When wurtzite gallium(III) arsenide [P63mc] (-3% (11-20) biaxial strain) is calculated with r²SCAN, the directional harmonic mean hole mass ⟨1/m_h*⟩⁻¹ is 0.174 m0, the ΔE vs. the undeformed cell is 21.62 meV/atom and the average in-plane stress (tensile positive) is -5.064 GPa. In experiments on unstrained GaAs (zinc blende, F-43m), the hole mass is 0.5 m_e.
We ran r2SCAN+D3(BJ) on ordered Cs0.5Rb1.5PBr5 [Pmm2] (at a pressure of 1 GPa) and found that its directional harmonic mean hole mass ⟨1/m_h*⟩⁻¹ is 1.498 m0.
We ran GGA-PBEsol on Ga2Te5 (digallium pentatelluride) [I4/m] and found that its directional harmonic mean hole mass ⟨1/m_h*⟩⁻¹ is 0.285 m0.
We ran GGA-PBEsol on Au2SiSe2S [Cmc21] and found that its directional harmonic mean hole mass ⟨1/m_h*⟩⁻¹ is 0.940 m0.
When Na2InH5 [P4/mmm] is calculated with N12, the directional harmonic mean hole mass ⟨1/m_h*⟩⁻¹ is 0.780 m0.
When In2Zn2O5 [P-3m1] is calculated with TASK, the directional harmonic mean hole mass ⟨1/m_h*⟩⁻¹ is 1.783 m0.
We ran LMBJ on C18H16N4O2 [P-1] (at a pressure of 6 GPa) (remark: doubtful) and found that its directional harmonic mean hole mass ⟨1/m_h*⟩⁻¹ is 3.057 m0.
When MgGa2Se4 [P-42m] is calculated with DFT-LDA (remark: doubtful), the directional harmonic mean hole mass ⟨1/m_h*⟩⁻¹ is 0.822 m0.
We ran TASK on Sr5Bi2OTe [P4/mmm] and found that its directional harmonic mean hole mass ⟨1/m_h*⟩⁻¹ is 0.298 m0.
When HfZr3GeO10 [R3m] is calculated with GGA-PBEsol, the directional harmonic mean hole mass ⟨1/m_h*⟩⁻¹ is 1.298 m0.
When CaC4O4 (calcium squarate) [I41/amd] (+1.6% [100] uniaxial strain) is calculated with LAK (remark: doubtful), the directional harmonic mean hole mass ⟨1/m_h*⟩⁻¹ is 3.191 m0.
We ran vdW-DF-C09 on CuAlO2 (cuprous aluminate) [Pna21] (remark: doubtful: the gap is so narrow that the bands may be inverted) and found that its directional harmonic mean hole mass ⟨1/m_h*⟩⁻¹ is 4.988 m0. When CuAlO2 (delafossite 3R, R-3m) is measured, the hole mass is 0.9 m_e (single crystal, in the basal plane, 300 K, ARPES).
When BAl2N2As [P3m1] is calculated with AM05, the directional harmonic mean hole mass ⟨1/m_h*⟩⁻¹ is 0.325 m0.
We ran r²SCAN on YbH4N2 [I41/amd] (remark: 4f levels left out) and found that its directional harmonic mean hole mass ⟨1/m_h*⟩⁻¹ is 0.999 m0.
When C12H28NiP2Se4 [P21/c] (at a pressure of 6 GPa) is calculated with DFT-LDA (remark: doubtful), the directional harmonic mean hole mass ⟨1/m_h*⟩⁻¹ is 6.685 m0.
We ran r2SCAN+D3(BJ) on C22H14N2 [P21/c] (at 1 GPa) and found that its directional harmonic mean hole mass ⟨1/m_h*⟩⁻¹ is 2.044 m0.